Simulation summary

PbSi5C6 [P3m1], +0.8% biaxial strain in the (10-10) plane
functional: GFN1-xTB (tight binding)
volume per atom: 12 Å³ per atom

hexagonal In$_4$O$_4$SeS [P-6m2, hexagonal], (0001) in-plane biaxial strain of +0.5%
functional: DFT (r2SCAN)
volume per atom: 15 Å³ per atom

tetragonal Zr$_2$Mg$_3$O$_7$ [I4/mmm, tetragonal]
functional: MACE-MPA-0 (machine-learned potential)
volume per atom: 14 Å³ per atom

goethite (HFeO2) [Pnma], spins alternating (010) planes
functional: DFT-PBE
volume per atom: 9 Å³ per atom
observed: HFeO2 (Pnma): volume 8.63 Å³/atom (273 K, diffraction)